Simulation summary

| compound | symmetry | case | method | remark | result | experiment |
|---|---|---|---|---|---|---|
| CdHgTe2 (cadmium mercury telluride) | P3m1, trigonal | gallium replacing mercury, 1/9 substitution | PET-OMAD-S+D3(BJ) (machine-learned potential) | - | substitution energy E_sub -0.25 eV | - |
| TiO2 (titanium dioxide) | Pnma, orthorhombic | (010) facet, 7.5 Å thick | HSE06 hybrid DFT | - | CBM depth below vacuum 3.97 eV | TiO2 (phase not stated): electron affinity 3.9 eV |
| Zr4PtZn | - | (100) film, about 11 Å thick ({001} on the underlying tetragonal axes), with Ta for the outermost Zr | DFT-LDA | - | vacuum work function 3.94 eV | - |
| wolframite-type scandium tantalate | - | - | DFT-LDA | - | theoretical density 7.083 g cm⁻³; ⟨dNN⟩ 1.945 Å; a-axis length 4.773 Å; cell parameter along the b axis 5.625 Å; unit cell dimension c 5.064 Å; angle between the a and c axes of the conventional cell 91.34 degrees | - |
| BN (boron nitride) | Fmm2, orthorhombic | neutral hydrogen interstitial, cell size N_atoms = 24 | r2SCAN+rVV10 | doubtful: the moment doesn't fit the electron count, so bands are partly filled on this k-mesh | total spin moment ms of the cell 0.655 Bohr magnetons; largest atomic spin magnetic moment 0.063 Bohr magnetons | - |
| KO3Br | - | slab cut parallel to the (11-20) plane, thickness ~12 Å, S replacing the outermost O atoms | DFT (PBEsol) | - | calculated VBM–CBM gap 3.13 eV | - |
| ilmenite cadmium titanate | R-3, rhombohedral | - | DFT (PBEsol) | - | calculated VBM–CBM gap 2.98 eV | CdTiO3 (R-3): band gap 3.98 eV (film, 125.07 nm, UV-Vis transmission) |
| ZrHf3SSe7 | Cm, monoclinic | free-standing 2D crystal, number of layers: 2 | HSE06@PBE | - | calculated min. direct gap 1.280 eV | - |